Calculated properties

When Co2NiB3 (P2_1/m, no. 11) is calculated with DFT (PBE), the formation energy per atom is -0.4 eV per atom.
When CaPd2Ge2 (I4/mmm) is calculated with DFT (r2SCAN), the shear modulus is 31 GPa and the elastic modulus is 84 GPa.
We ran r²SCAN+U on AgZnF3 (P4/mmm, no. 123) (without spin polarization) and found that its average volume per atom is 12 Å³ per atom. Experimentally, AgZnF3 (Pm-3m) has a volume of 11.77 Å³/atom (diffraction).
When Mn2O3(OH) (P2_1, no. 4) is calculated with r²SCAN+U, the average volume per atom is 9 Å³ per atom.
We ran r²SCAN+U on BaLaCuFeO5 (Pmmm, no. 47) and found that its formation energy per atom is -2.4 eV per atom.
We ran DFT (PBE) on CrVF5 (C2/c, no. 15) and found that its average volume per atom is 14 Å³ per atom.
When Li4Al5O8 (R3m, no. 160) is calculated with DFT (r2SCAN), the formation energy per atom is -2.7 eV per atom.
We ran GW (G0W0 from r²SCAN) on Lu4O5S (C2/c, no. 15) and found that its theoretical electronic band gap is 5.7 eV.
When GdRhH3 (Pm-3m) is calculated with DFT (r2SCAN), the maximum local magnetic moment is 7.08 μB, the magnetization is 1.76 T, the modulus of the electron spin polarization P(EF) is 38 % and the energy of the lowest non-ferromagnetic order relative to the ferromagnetic state is 71 meV per magnetic atom.
We ran DFT (r2SCAN) on LiYTe2 (R-3m, no. 166) and found that its mass per unit volume is 5.03 g/cm3, its energy relative to the most stable decomposition products is -29 meV per atom and its cohesive energy is 4.10 eV per atom.
We ran DFT (r2SCAN) on CoFeN2 (I-42d, no. 122) and found that its maximum local magnetic moment is 2.67 μB, its magnetization is 0.00 T and its modulus of the electron spin polarization P(EF) is 0.0 %.
When hexagonal GST-225 (P-3m1, no. 164) is calculated with r²SCAN+rVV10, the theoretical difference between the minimum direct gap and the fundamental band gap of the freestanding monolayer is 0.10 eV, the single-layer E_vac − E_VBM (E_vac − EF for a metal) is 5.11 eV, the vacuum-level shift from one side of a freestanding layer to the other is 0.00 eV, the theoretical Eg(monolayer) − Eg(bulk) is 0.41 eV and the total magnetic moment per area of an isolated single layer is 0 μB per nm².
We ran DFT (r2SCAN) on Ba2FeSbO6 (Fm-3m, no. 225) and found that its average volume per atom is 13 Å³ per atom.
We ran DFT (r2SCAN) on NaHfI5 (Pnna, no. 52) and found that its net spin moment is 0.0 μ_B/atom.
We ran DFT (PBE) on Y3Ni (Pnma, no. 62) and found that its average volume per atom is 26 Å³ per atom.
When rubidium hexafluoroantimonate (R-3, no. 148) is calculated with GW (G0W0 from r²SCAN), the theoretical electronic band gap is 10.5 eV.
We ran DFT (PBE) on UFe2Si2 (I4/mmm) and found that its maximum local magnetic moment is 1.33 μB, its magnetization is 0.00 T, its modulus of the electron spin polarization P(EF) is 0.0 % and its energy of the lowest non-ferromagnetic order relative to the ferromagnetic state is -13 meV per magnetic atom.
When Cu3MnFeS4 (I-42m, no. 121) is calculated with DFT (r2SCAN), the maximum local magnetic moment is 3.90 μB, the magnetization is 0.00 T and the energy of the lowest non-ferromagnetic order relative to the ferromagnetic state is -281 meV per magnetic atom.
When Na2LiScP2 (Ibam, no. 72) is calculated with HSEsol, the average volume per atom is 21 Å³ per atom.
We ran r²SCAN+U on NiVO3 (Cc, no. 9) and found that its maximum local magnetic moment is 1.64 μB, its magnetization is 0.00 T and its energy of the lowest non-ferromagnetic order relative to the ferromagnetic state is -13.6 meV per magnetic atom.
We ran DFT (r2SCAN) on Zr2BAs (R-3m, no. 166) and found that its shear modulus is 83 GPa and its elastic modulus is 209 GPa.
We ran DFT (r2SCAN) on Th2PN2 (C2/m, no. 12) and found that its mass per unit volume is 8.18 g/cm3, its cohesive energy is 6.71 eV per atom and its density of states at the Fermi level is 0.042 per eV per atom.
When V2Al (Immm, no. 71) is calculated with DFT (r2SCAN), the net spin moment is 0.0 μ_B/atom.
When Ru2ZnB2 (I41/amd) is calculated with DFT (r2SCAN), the average volume per atom is 11 Å³ per atom.